{"compound": "Ag2HgGeSe2S2", "space_group": "C2", "method": "HSE", "net moment [μB per atom]": 0.00}
{"compound": "In3GaO6", "space_group": "Ia-3", "system": "gap: HSE06, wavelength: 365, pitch: 164, height: 292", "method": "an index that was given by hand", "remark": "with an index that was given by hand", "efficiency of a flat lens's zone at 365 nm [%]": 62, "film's refractive index n at 365 nm": 2.15, "film's extinction coefficient k at 365 nm": 0.02}
{"compound": "FeRh3Al4", "space_group": "P4/mmm", "method": "r²SCAN", "volume [Å³ per atom]": 12.9}
{"compound": "monoclinic O9 P2 Te2", "space_group": "Cc", "method": "HSE", "theoretical least direct gap [eV]": 5.07, "theoretical band gap with spin-orbit coupling [eV]": 4.91, "density [g/cm³]": 4.40, "energy above competing phases [meV/atom]": -14, "experimental value": "band gap 4.3 eV"}